Simulation summary

| Compound | Symmetry | System | lab value | Method | Remark | Result |
|---|---|---|---|---|---|---|
| CaPdCuGa2 | I-4m2, No. 119 | - | - | optB88-vdW | - | calculated band gap 0.00 eV |
| Cu5Au | C2/m, No. 12 | on the lattice of Cu5In | - | PBEsol | without LO-TO splitting | maximum zone-center phonon frequency (no LO-TO splitting) 219 1/cm |
| B3P2Sb | P3m1, No. 156 | -0.75% biaxial strain in the (0001) plane | - | MGGAC | - | calculated band gap 0.55 eV |
| ordered Ge0.5Si0.5C | R3m, No. 160 | -1% uniaxial strain along [0001] | - | PBEsol | - | calculated lowest direct bandgap 2.006 eV |
| Cs2PdF6 | P-3m1, No. 164 | at 5 GPa | - | PBEsol | - | ε(0) 5.3 |
| CaTiN2 | I-42d | on the lattice of CaSnN2 | - | r2SCAN | - | ε(0) 30.5 |
| Ta2BeCo3 | R-3m, No. 166 | - | - | PBEsol | - | E_form -0.32 eV atom⁻¹ |
| Lu2NO | R-3m | - | - | BEEF-vdW | - | density of states N(E) averaged over approximately E_F ± 0.2 eV 0.243 states/eV per atom; mean Fermi velocity ⟨v_F⟩ 7.856 10⁵ m/s; direction-averaged ω_p 5.827 eV; free-carrier plasma energy in the ab plane 6.104 eV; intraband plasma energy for polarisation parallel to the c axis 5.231 eV; ρ_0λ averaged over transport directions 12.55 10⁻¹⁶ Ω m² |
| Hf4P | Pm-3m, No. 221 | - | - | LDA | - | volume 21.5 Å^3/atom |
| YbNi2Si2 | I4/mmm, No. 139 | - | - | PBEsol | - | volume 14.6 Å^3/atom |
| CsIrTe2 | P63/mmc | - | - | SOGGA11 | - | bulk modulus K 36 GPa |
| ZnTlAs3O6 | R3, No. 146 | - | - | HSE03 | - | effective mass of electrons 0.74 m_e |
| Tl2CdZnF6 | P4/mmm, No. 123 | - | - | SevenNet-0 (machine-learned potential) | - | volume 16.6 Å^3/atom |
| BaCaPtAl | R3m, No. 160 | - | - | SevenNet-l3i5 (machine-learned potential) | - | wavenumber of the lowest-lying optical phonon at the Brillouin zone centre (negative if imaginary) 56.38 1/cm |
| Nb8Cu2AlIn | P422, No. 89 | - | - | AM05 | - | density of states N(E) averaged over approximately E_F ± 0.4 eV 0.882 states/eV per atom |
| Sc2Zr2Cu | I4/mmm, No. 139 | - | - | r2SCAN | - | ρ 5.312 g/cm^3; mean nearest-neighbour (NN) spacing 2.946 Å; lattice parameter a 3.170 Å; c lattice constant 20.89 Å; ⟨d_NN⟩ (Cu site, 12-fold coordination) 2.921 Å |
| Cu2GeSTe2 | Imm2, No. 44 | - | - | PET-OMat-S (machine-learned potential) | - | Voigt–Reuss–Hill shear modulus 21.86 GPa; modulus of elasticity (Hill average) 57.94 GPa; Poisson's ratio (Voigt–Reuss–Hill average) 0.325; aggregate compressional wave velocity V_P 3.905 km/s; isotropic aggregate V_S 1.988 km/s; Debye temperature from elastic wave velocities 228.8 K |
| BiGaO3 | R-3, No. 148 | - | - | SG4 | - | effective mass of electrons 0.96 m_e |
| Cu2CaGeTe4 | I-42m | - | - | HSE03 | - | calculated band gap 1.18 eV |
| TaN | P-62m | at 2 GPa | TaN (P-62m) at ambient pressure: volume 11.34 Å³/atom (diffraction) | r2SCAN+SOC | - | volume 11.3 Å^3/atom |
| Cs3RbPd2Te4 | C2, No. 5 | - | - | vdW-DF-C09 | - | volume 36.1 Å^3/atom |
| K3H2F | P-3m1, No. 164 | - | - | r2SCAN+D3(BJ)+SOC | - | calculated band gap 4.04 eV |
| ordered Si0.5Ge0.5 | P-6m2, No. 187 | +1.2% shear strain between [0001] and [11-20] | Si0.5Ge0.5 (alloy, amorphous): optical gap 1.43 eV (film, hydrogenated a-Si,Ge:H, about 50 at.% Ge, magnetron sputtered, Tauc plot) | HSE06 | - | calculated band gap 0.97 eV |
| BeCuP | P63mc | - | - | r2SCAN | - | ρ 4.229 g/cm^3; mean nearest-neighbour (NN) spacing 2.166 Å; lattice parameter a 3.665 Å; c lattice constant 6.989 Å; ⟨d_NN⟩ (Be site, 6-fold coordination) 2.289 Å |